Simulation summary

Ge1 Mn1 Te4 Tl2 (I-42m) by HSE06 → Hill-averaged shear modulus G_H 10.92 GPa, E_VRH 27.98 GPa, largest on-site spin moment 4.628 μB, ν_VRH 0.281, longitudinal wave velocity of the polycrystalline aggregate 2.308 km s⁻¹, polycrystalline shear wave velocity 1.275 km s⁻¹
RhNi3Cu4 (I4/mmm), at 10 GPa by r2SCAN → ΔV/V_0 -4.479 %
Al3 Cu4 Pt1 (P2/m) by MACE-MPA-0 (machine-learned potential) (remark: doubtful: it relaxed to a cell whose proportions differ from the given one's by over 8%) → lowest zone-center optical phonon frequency (negative if imaginary) 76.58 cm⁻¹
CuAlSSe (P1), P1 order with 58% unlike pairs by mBEEF (remark: doubtful: it includes the strain energy of another functional's geometry) → heat of formation -0.81 eV/atom
MoS3 (Pnma), +2.4% biaxial strain in the (001) plane, other dimensions held by r2SCAN+rVV10 → average nearest-neighbor distance 2.189 angstrom, distance from sulfur to the closest atom in its first coordination shell 2.102 angstrom, first-shell S bond distance (max.) 2.534 angstrom
minium (Pb3O4) by SevenNet-0 (machine-learned potential) → V/N 19.8 Å3/atom [observed: volume = 18.20 Å³/atom (293 K, diffraction)]
Al2 Bi1 In8 P8 Sb1 (Pm), -1% (010) biaxial strain by PBEsol → V/N 26.1 Å3/atom
Sc2InGaO6 (R3), +1.5% uniaxial strain along [11-20], other dimensions held by mBJ → theoretical smallest direct gap 5.076 eV
Ag4 Fe2 S1 Se7 Sn2 (Pm) by r2SCAN → magnetic moment per atom 0.00 Bohr magnetons per atom
Rb1 Rh1 S2 (R3m) by PBEsol → bulk modulus K 71 GPa
Cs1 F6 Os1 (R-3m), under uniaxial strain of -0.5% in the [1-100] direction by AM05 → theoretical band gap E_g 1.13 eV
As3 Cd1 In2 P1 Sn1 (Cm), Cm-ordered, unlike-pair fraction 50% by r2SCAN → ΔE relative to the Cm ordered structure (67% unlike pairs) 12.50 meV atom⁻¹
B1 N2 Sc1 (P21/m) by rev-vdW-DF2 → average DOS within approximately ±0.2 eV of the Fermi level 0.370 states/eV per atom
La2Ni4ZnTl3 (P-4m2) by LDA → average DOS within approximately ±0.2 eV of the Fermi level 0.864 states/eV per atom
Au8 In1 Sn2 (C2/m) by PBEsol → bulk modulus K 122 GPa
Sr2As2O2S3 (C2/m) by PBEsol → V/N 19.8 Å3/atom